Computed values

1. alpha-MoGe2, -3% biaxial strain in the (001) plane: SevenNet-0 (machine-learned potential) average volume per atom 15.7 A^3/atom; vs measured: unstrained MoGe2 (Pnma): volume = 15.65 Å³/atom (diffraction)
2. Hf4ZrO10 (C2/m, #12), at 2.5 GPa: DFT (PBEsol) longest Hf–X distance (X = first-shell neighbor) 2.174 Å, volume strain ε_V -0.907 %
3. Y8O8STe3 (P4/mmm, #123), at 8 GPa: DFT (PBEsol) average volume per atom 16.7 A^3/atom
4. Zr2SSe3, isolated sheet: DFT (r2SCAN) IP 6.74 eV
5. Mg2PI (R3m, #160): LDA+SOC theoretical bandgap energy 0.95 eV
6. CdZn3Te4 (Cm, #8), at 12 GPa: DFT-LDA average volume per atom 23.3 A^3/atom
7. zinc-blende InP (F-43m, #216), +3% biaxial strain in the (001) plane: PBE+D3(BJ) average volume per atom 26.4 A^3/atom; vs measured: unstrained InP (F-43m): volume = 25.41 Å³/atom (diffraction)
8. NaVSeS (P-6m2, #187): DFT-LDA average volume per atom 16.7 A^3/atom
9. cubic SrRuO3 (Pm-3m), at 10 GPa: MACE-MPA-0 (machine-learned potential) average volume per atom 12.0 A^3/atom; vs measured: SrRuO3 (Pnma) at ambient pressure: volume = 12.08 Å³/atom (diffraction)
10. ZnPbO2 (P4mm, #99): rev-vdW-DF2 average volume per atom 16.4 A^3/atom
11. Pb2ZrSnO6 (P4/mmm, #123): DFT (PBE) directional harmonic mean hole mass ⟨1/m_h*⟩⁻¹ 1.724 m₀
12. FeCo6 (R-3m), +1.5% biaxial strain in the (0001) plane: DFT (PBEsol) lattice parameter along the a axis 2.494 Å, c lattice constant 41.88 Å, density ρ 9.038 g/cm³, ⟨d_NN⟩ 2.449 Å, smallest first-neighbour distance of iron 2.488 Å, longest Fe–X distance (X = first-shell neighbor) 2.494 Å
13. MnRuP2 (P21/m, #11), -4.5% biaxial strain in the (100) plane, other dimensions held: DFT (PBEsol) mean density of states in a window of roughly ±0.2 eV centred on E_F 0.376 states/eV per atom, energy relative to the unstrained structure 95.98 meV per atom, average in-plane stress (tensile positive) -31.44 GPa
14. Ba2MnVO6 (Pmm2, #25): DFT-LDA theoretical bandgap energy 0.00 eV
15. HfSe2, sheet: PBE+D3(BJ) electron affinity 4.95 eV
16. W2CSi (P-6m2, #187): DFT (r2SCAN) ΔE_f 0.02 eV atom⁻¹